{"formula": "CuHgInTe3", "sg": "Cm", "xc": "r2SCAN+rVV10", "bulk modulus [GPa]": 48}
{"formula": "diaspore (AlO(OH))", "sg": "Pnma", "xc": "r2SCAN", "bulk modulus [GPa]": 155, "experimental value": "bulk modulus = 145.3 GPa (ultrasonics by Haussühl)"}
{"formula": "Hf4TiN6", "sg": "Cmcm", "xc": "r2SCAN", "remark": "the magnetic order is undecided", "net moment [μB per atom]": 0.00}
{"formula": "In8As7PS32", "sg": "I-4", "xc": "HSEsol", "calculated band gap with spin-orbit coupling [eV]": 2.99, "density [g/cm³]": 3.43, "energy above competing phases [meV/atom]": 66}
{"formula": "Cu2Al2Se3S", "sg": "C2", "case": "(110) surface", "xc": "r2SCAN+rVV10", "remark": "from the mean of two faces 0.5 eV apart", "semilocal electron affinity [eV]": 3.71, "semilocal ionisation energy [eV]": 5.40}
{"formula": "CuGeAsTe", "sg": "R3m", "case": "C_i", "xc": "r2SCAN+rVV10", "volume that one added C atom takes up [Å³]": 4.7, "change of the cell's net moment with one C atom added [μB]": 0.00}
{"formula": "MoAlB MAB phase", "sg": "Cmcm", "xc": "r2SCAN", "elongation of the equilibrium shape": 1.03, "flatness of the equilibrium shape": 1.19, "share of the equilibrium shape on its main form of face [%]": 46, "mean surface energy of the equilibrium shape [J/m²]": 2.278, "formation energy of a 5 nm particle [eV per atom]": -0.269, "sphericity of the equilibrium shape": 0.92}
{"formula": "Ca7Zn24GeO32", "sg": "P1", "xc": "MS2", "density [g/cm³]": 4.88, "states at Fermi level [per eV per atom]": 0.03}